DFT results

BaSrTh2N4 (R-3m, No. 166) | r²SCAN, of the electrons alone, at long wavelengths | birefringence Δn: 0.209 | optical index n: 2.770
Li2AgSb (F-43m, No. 216) | r²SCAN, of the electrons alone, at long wavelengths | birefringence Δn: 0.000 | optical index n: 3.905
NaAl2Se3I (Cm, No. 8) | r²SCAN, of the electrons alone, at long wavelengths | birefringence Δn: 0.144 | optical index n: 2.035
K2TiO2F2 (Fmm2, No. 42) | r²SCAN, of the electrons alone, at long wavelengths | birefringence Δn: 0.382 | optical index n: 1.791
NaBe2F5 (P321, No. 150) | r²SCAN, of the electrons alone, at long wavelengths | birefringence Δn: 0.001 | optical index n: 1.368
3R-MoSe2 (R3m) | r²SCAN, of the electrons alone, at long wavelengths | birefringence Δn: 1.388 | optical index n: 3.605 [expt.: MoSe2 (2H, P63/mmc): refractive index = 4.83 (at 750 nm, Kramers-Kronig reflectivity); MoSe2 (layered, uniaxial, P63/mmc): size of the birefringence = 1.44 (at 1550 nm, optically negative, spectroscopic ellipsometry)]
inverse perovskite Sr3SbN | r²SCAN, of the electrons alone, at long wavelengths | birefringence Δn: 0.000 | optical index n: 2.861
Lu2SnTe4 (Fd-3m, No. 227) | r²SCAN, of the electrons alone, at long wavelengths | birefringence Δn: 0.000 | optical index n: 3.409